- MgAl2CGe (P3m1, trigonal), at 6 GPa: r2SCAN meta-GGA lattice parameter along the a axis 3.685 angstrom, c 6.135 angstrom, crystal density 3.749 g/cm^3, mean nearest-neighbour distance 2.243 angstrom, minimum distance from C to its nearest neighbors 2.043 angstrom, maximum first-shell bond length around carbon 2.156 angstrom
- ordered PtSi0.25Ge0.75 (Pm, monoclinic): r2SCAN meta-GGA lattice parameter along the a axis 5.753 angstrom, lattice parameter b 3.672 angstrom, c 6.101 angstrom, crystal density 13.22 g/cm^3, mean nearest-neighbour distance 2.463 angstrom, β angle of the conventional unit cell 90.18 deg
- InGaO3 (R3c, rhombohedral), +1.5% biaxial strain in the (11-20) plane: DFT (PBE) lattice parameter along the a axis 5.375 angstrom, c 14.26 angstrom, crystal density 6.585 g/cm^3, mean nearest-neighbour distance 2.002 angstrom, minimum distance from O to its nearest neighbors 1.957 angstrom, maximum first-shell bond length around oxygen 2.285 angstrom
- Pt4Ni2Ge3 (Amm2, orthorhombic): DFT (PBEsol) lattice parameter along the a axis 3.257 angstrom, lattice parameter b 11.75 angstrom, c 6.720 angstrom, crystal density 14.41 g/cm^3, mean nearest-neighbour distance 2.449 angstrom, minimum distance from Ge to its nearest neighbors 2.375 angstrom
- ordered CdSe0.2Te0.8 (R3m, rhombohedral), -0.8% biaxial strain in the (0001) plane: DFT (PBEsol) lattice parameter along the a axis 4.501 angstrom, c 55.87 angstrom, crystal density 5.851 g/cm^3, mean nearest-neighbour distance 2.749 angstrom, minimum distance from Te to its nearest neighbors 2.786 angstrom, maximum first-shell bond length around tellurium 2.814 angstrom
- ZrHfO4 (P-4m2): DFT (PBEsol) lattice parameter along the a axis 3.576 angstrom, c 5.172 angstrom, crystal density 8.380 g/cm^3, mean nearest-neighbour distance 2.067 angstrom
- alpha-silicon nitride (P31c, trigonal), +1% biaxial strain in the (0001) plane: DFT (PBEsol) lattice parameter along the a axis 7.851 angstrom, c 5.603 angstrom, crystal density 3.115 g/cm^3, mean nearest-neighbour distance 1.738 angstrom, minimum distance from N to its nearest neighbors 1.731 angstrom, maximum first-shell bond length around nitrogen 1.758 angstrom [expt.: unstrained Si3N4 (α, P31c): a = 7.748 Å (X-ray diffraction), density 3.2 g/cm³ (ceramic, hot pressed)]
- InAl5P2As4 (Pmm2, orthorhombic), +1.2% biaxial strain in the (010) plane: DFT (PBEsol) lattice parameter along the a axis 4.060 angstrom, lattice parameter b 3.989 angstrom, c 17.23 angstrom, crystal density 3.639 g/cm^3, mean nearest-neighbour distance 2.449 angstrom, minimum distance from In to its nearest neighbors 2.538 angstrom
- CsCl-type ruthenium aluminide: r2SCAN meta-GGA lattice parameter along the a axis 2.982 angstrom, crystal density 8.019 g/cm^3, mean nearest-neighbour distance 2.582 angstrom [expt.: a = 2.992 Å (diffraction), density 7.95 g/cm³ (B2)]
- ordered In0.5Ga0.5AlO3 (Cm, monoclinic), +0.5% uniaxial strain along [001]: DFT-LDA lattice parameter along the a axis 11.30 angstrom, lattice parameter b 2.983 angstrom, c 6.208 angstrom, crystal density 5.503 g/cm^3, mean nearest-neighbour distance 1.871 angstrom, minimum distance from Al to its nearest neighbors 1.741 angstrom
- In6AlAs7 (Cm, monoclinic), -1.6% uniaxial strain along [100]: r2SCAN meta-GGA lattice parameter along the a axis 18.32 angstrom, lattice parameter b 4.300 angstrom, c 10.47 angstrom, crystal density 5.361 g/cm^3, mean nearest-neighbour distance 2.585 angstrom, minimum distance from In to its nearest neighbors 2.625 angstrom
- Pb2TiSnO6 (Pmm2, orthorhombic): DFT (PBE) lattice parameter along the a axis 4.034 angstrom, lattice parameter b 8.003 angstrom, c 4.277 angstrom, crystal density 8.141 g/cm^3, mean nearest-neighbour distance 2.065 angstrom, minimum distance from O to its nearest neighbors 1.761 angstrom